Formula	Symmetry	System	Method	Theoretical energy gap [eV]	experiment
rhombohedral Ag2BiCl6Tl	#146	+2% isotropic strain within the (0001) plane	DD-PBE0	4.76	-
trigonal C6Nb2Si3Ta	#156	-	DFT-HSE06	0.00	-
monoclinic Ca6S5Se	#12	under 2 GPa pressure	r²SCAN+D3(BJ)-ATM	2.62	-
orthorhombic AsGa3InNP2	#25	-1.5% isotropic strain within the (001) plane	DFT-HSE06	0.59	-
orthorhombic CdPd2Pt2	#71	-	DFT (LDA)	0.00	-
orthorhombic AsIn2O8W	#65	-	vdW-DF-C09	0.00	-
orthorhombic ruthenium monosilicide	#71	-	rev-vdW-DF2	0.00	RuSi (P213): band gap = 0.26 eV (electrical transport)
cubic aluminium nitride	#216	ε_[111] = -1.5%, uniaxial	DFT-HSE06	4.54	unstrained AlN (zinc blende, F-43m): band gap = 5.34 eV (indirect)